- (112̄0)-oriented CuPt-ordered GaP₀.₅As₀.₅ surface (R3m), 7.8 Å thick film: PW91 ionization energy 5.12 eV
- CdHgSSe (R3m), (11-20) surface, 6.3 Å film: PBE+D3 ionization energy 5.48 eV
- (1 1 0)-oriented zinc-blende SiC surface, hydrogen-terminated film, 9.3 Å thick: RPBE ionization energy 4.94 eV
- WMoO6 (Pm), sheet, 2 layers: r²SCAN+rVV10 (remark: doubtful) ionization energy 9.20 eV
- rhombohedral BiI3 (R-3), sheet, 1 layer: DFT (LDA) ionization energy 6.59 eV; vs measured: BiI3 (R-3): ionisation energy 6.3 eV (film, ultraviolet photoelectron spectroscopy)
- CdI2, S substituting for I in a sheet, under +1% of biaxial strain in its plane, 7.14% S: DFT-PBEsol ionization energy 6.33 eV
- 3R-MoSe₂, two-dimensional crystal, 2 ML: PBE+D3(BJ) (remark: doubtful) ionization energy 4.98 eV
- (112̄0)-oriented ordered CaCl₁.₅Br₀.₅ surface (P6̄m2), 11.8 Å thick film: DFT-r2SCAN ionization energy 6.52 eV